Calculations on tetragonal TiTaSe [P4/nmm, #129] with HSE06+D3(BJ) yield a calculated band gap of 0.00 eV.
Measurements on Ga2S3 (α, monoclinic, Cc) find an optical gap of 3.44 eV. With r2SCAN meta-GGA, we obtain for tetragonal Ga2S3 [I41md, #109] a calculated band gap of 3.10 eV.
Calculations on Lu2TeS [R-3m] with DFT (PBEsol) yield a calculated band gap of 0.00 eV.
With HSE06 hybrid DFT, we obtain for rhombohedral ScInAl2N4 [R3m, #160] (+0.5% biaxial strain in the (0001) plane) a calculated band gap of 2.76 eV.
With DFT (PBEsol), we obtain for YCd2SbO6 [R3] (on the lattice of YCd2BiO6) a calculated band gap of 1.58 eV.
Calculations on tetragonal MoTi5N6 [P4/mmm, #123] (on the lattice of ZrTi5N6) with HSE06 hybrid DFT yield a calculated band gap of 0.00 eV.
With HSE06 hybrid DFT, we obtain for rhombohedral Ta3MoO6 [R3, #146] a calculated band gap of 0.00 eV.
With HSE06 hybrid DFT, we obtain for hexagonal LaTeF [P63/mmc, #194] a calculated band gap of 1.66 eV.
In the lab, NbRu3 (phase not stated) shows a band gap of 0 eV (a metal, no gap). With MS0, we obtain for NbRu3 [Pmm2] a calculated band gap of 0.00 eV.
Experimentally, BiSbSe2Te (alloy, R-3m) at ambient pressure has a band gap of 0.16 eV (300 K, onset of infrared transmittance). With vdW-DF-cx, we obtain for monoclinic BiSbSe2Te [P21/m, #11] (at 3 GPa) a calculated band gap of 0.20 eV.
With r²SCAN+rVV10, we obtain for rhombohedral Pb3SnSTe3 [R3m, #160] (-2% uniaxial strain along [0001]) a calculated band gap of 0.56 eV.
As measured, unstrained Pt3In (Cu3Au type, Pm-3m) has a band gap of 0 eV (a metal, no gap). Calculations on L12 Pt3In [Pm-3m, #221] (+0.8% biaxial strain in the (111) plane) with HISS yield a calculated band gap of 0.00 eV.